Calculated properties

ordered Hg$_{0.5}$Cd$_{0.5}$S (R3m, No. 160), (10-14) face, top layer half a layer of HgCd, then 2 S, from the bulk band edges by r2SCAN+rVV10 => electron affinity 5.18 eV
RbCuNpS3 (Cmcm) by r²SCAN => mean atomic volume 25.0 A^3/atom; vs measured: volume 24.26 Å³/atom (100 K, diffraction)
InSb$_3$S$_6$ (Cmc2$_1$, No. 36) by r2SCAN+rVV10 => formation energy relative to the convex hull 107 meV/atom, cohesive energy E$_c$ 3.28 eV/atom, mass per unit volume 4.28 g/cm^3, formation energy per atom including spin-orbit coupling -0.323 eV/atom
NpGa$_2$ (P6/mmm, No. 191), (0001) face, top layer 2 Ga, then Np by r²SCAN => work function φ 4.20 eV
CaIn$_2$S$_4$ (Cccm, No. 66), Li-for-Ca substitution (Li$_\text{Ca}$), in the growth limit that most favours this defect by r2SCAN with HSE06 band edges (remark: further charges may be stable) => formation energy for E$_F$ in the middle of the band gap 0.79 eV
W$_2$MoSe$_6$ (P-6m2, No. 187), Nb-for-Mo substitution (Nb$_\text{Mo}$), in the growth limit that most favours this defect by r2SCAN+rVV10 with HSE06 band edges => defect formation energy ΔH$_D$,q (q = 0, E$_F$ = E$_V$) 0.35 eV, defect formation energy ΔH$_D$,q (q = -1, E$_F$ = E$_V$) 0.46 eV
Ag$_2$MgGeO$_4$ (I-4, No. 82), N-for-O substitution (N$_\text{O}$) by r2SCAN with HSE06 band edges => no. of unpaired electrons for defect charge +1 0.00, no. of unpaired electrons for defect charge 0 1, no. of unpaired electrons for defect charge -1 0.00
MgTe$_2$O$_5$ (Pbcn, No. 60), interstitial O (O$_\text{i}$) by r2SCAN with HSE06 band edges (remark: further charges may be stable) => no. of unpaired electrons for defect charge 0 0.00, no. of unpaired electrons for defect charge -1 1, no. of unpaired electrons for defect charge -2 0.00
MgZnSnF$_6$ (P312, No. 149), (10-10) face, top layer Zn, then 2 F, from the bulk band edges by HSE => electron affinity 2.08 eV
Bi2P4O13 (C2/c), Cl on O's site, site 8f at 0.11 0.49 0.39, in the growth that favours it most by r2SCAN with HSE06 band edges (remark: further charges may be stable) => formation energy for E$_F$ in the middle of the band gap 1.29 eV
Sc$_3$In$_3$ZrSe$_8$ (R-3m, No. 166), Al-for-Zr substitution (Al$_\text{Zr}$) by HSE => (-/0) thermodynamic transition level above the valence band edge 0.00 eV, (-/0) thermodynamic transition level below the conduction band edge 0.29 eV
monoclinic Ga$_2$O$_3$, N–S defect pair (N$_\text{O}$–S$_\text{O}$) by HSE (remark: N_O–S_O(+5) may not be converged; the host may rearrange around N_O–S_O(+5); S_O(+4) may not be converged; the host may rearrange around S_O(+4)) => pairing energy ((N$_\text{O}$-S$_\text{O}$)$^{5+}$ formed from N$_\text{O}^{+}$ + S$_\text{O}^{4+}$, > 0 is attractive) 0.85 eV
Cd$_3$BeSe$_4$ (P-43m, No. 215), self-trapped electron polaron by r2SCAN+rVV10 (remark: no self-trapped carrier was found) => polaron binding energy 0.00 eV
chalcopyrite MgGeP$_2$, Al-for-Mg substitution (Al$_\text{Mg}$) by HSE (remark: further charges may be stable) => (0/+) thermodynamic transition level above the valence band edge 2.06 eV, (0/+) thermodynamic transition level below the conduction band edge 0.04 eV
HgGa$_4$As$_4$Se (R3m, No. 160), F-for-Se substitution (F$_\text{Se}$), in the growth limit that most favours this defect by r2SCAN+rVV10 with HSE06 band edges => formation energy for E$_F$ in the middle of the band gap 0.74 eV
V$_5$Te$_8$ (C2/m, No. 12), (1 1 -1) face, top layer 2 Te, then V$_2$Te$_2$ by r2SCAN+rVV10 => m$_{loc}$ of the uppermost V sites 1.68 μB
CaCr2Al20 (Fd-3m), (110) surface, ending in CaCrAl5 over 5 Al by r²SCAN => work function φ 3.98 eV
D022 TiAl$_3$, single indium impurity atom by r²SCAN (remark: it replaces Al; with a chemical potential of -0.31 eV for the replaced atom) => impurity solution energy relative to its pure element 0.42 eV
AgZn$_3$InS$_5$ (P1, No. 1), Sn-for-In substitution (Sn$_\text{In}$), Wyck. 1a, frac. coords. 1.0 0.6 0.8 by r2SCAN with HSE06 band edges => no. of unpaired electrons for defect charge +1 0.00, no. of unpaired electrons for defect charge 0 1, no. of unpaired electrons for defect charge -1 0.00
CdSnP$_2$ chalcopyrite, (1 1 0) face, top layer CdSnP$_2$, then CdSnP$_2$, from the bulk band edges by r2SCAN+rVV10 => electron affinity 4.54 eV; vs measured: CdSnP2 (chalcopyrite, I-42d): electron affinity 4.41 eV
LaSbS2Br2 (P21/c), Br on S's site, site 4e at 0.16 0.07 0.81 by r2SCAN+rVV10 with HSE06 band edges => no-phonon line energy for hole trapping by the defect in charge state 0 2.05 eV, lattice relaxation energy for hole capture by the 0 charge state 0.71 eV, ⟨ħω⟩ (h⁺ capture, initial q = 0) 17 meV, Huang–Rhys factor (lower bound) for hole capture in the 0 charge state 42.9, classical activation barrier to radiationless hole capture at a centre of charge 0 0.63 eV, peak emission energy E$_{em}$ for hole capture at charge 0 (if radiative) 1.33 eV
La$_2$PdGa$_{10}$ (I4/mmm, No. 139), (1 0 1) face, top layer Ga, then Ga, Ga, Ga and La by r²SCAN => work function φ 4.16 eV
HfMo$_2$ (Fd-3m, No. 227), (3 1 1) face, top layer half a layer of Mo, then Hf by r²SCAN => work function φ 3.94 eV
gamma-CoV$_2$O$_6$, (1 1 0) face, top layer O, then half a layer of O, O, V and V$_2$O$_2$ by r2SCAN+U => m$_{loc}$ of the uppermost Co sites 2.52 μB
KPO$_2$NH (R-3, No. 148), (0001) face, top layer H (out of KH), then O, N, P, K (out of KH) and O, from the bulk band edges by r²SCAN => VBM depth below vacuum 6.97 eV
AgSc(SO$_4$)$_2$ (C2/m, No. 12), (1 0 -1) face, top layer 2 O, then 2 O and S, from the bulk band edges by r²SCAN => electron affinity 3.21 eV
stannite Cu2HgGeS4 (I-42m), S vacancy, in the growth that favours it most by r2SCAN with HSE06 band edges => defect formation energy ΔH$_D$,q (q = 0, E$_F$ = E$_V$) 1.03 eV, defect formation energy ΔH$_D$,q (q = -2, E$_F$ = E$_V$) 3.25 eV
Ni$_{0.75}$Mg$_{0.25}$TiO$_3$ (R-3, No. 148), configurationally random alloy by r2SCAN+U => mean atomic volume 10.2 A^3/atom
ordered Ga$_{0.75}$Al$_{0.25}$Sb (P-43m, No. 215), (2 1 0) face, top layer half a layer of Sb, then GaAl and, on the other side, top layer half a layer of Sb, then 2 Ga by r2SCAN+rVV10 => average surface energy 0.86 J/m2, energy of the lowest unoccupied surface state below the CBM 0.12 eV, mean tensile surface stress averaged over in-plane directions 1.3 N/m
YNiSb$_{0.743}$Bi$_{0.257}$ (F-43m, No. 216), configurationally random alloy by r²SCAN => mixing energy per atom (ΔE$_{mix}$) 0.9 meV/atom, interaction parameter Ω 0.014 eV per shared site, mass per unit volume 7.53 g/cm^3, relative volume deviation from Vegard's law 0.0 %
wurtzite BeSe (P6$_3$mc, No. 186), F-for-Se substitution (F$_\text{Se}$), in the growth limit that most favours this defect by r2SCAN with HSE06 band edges => formation energy for E$_F$ in the middle of the band gap 2.50 eV
YAlSi (Cmcm, No. 63), (0 1 0) face, top layer half a layer of Al, then Si by r²SCAN => work function φ 4.25 eV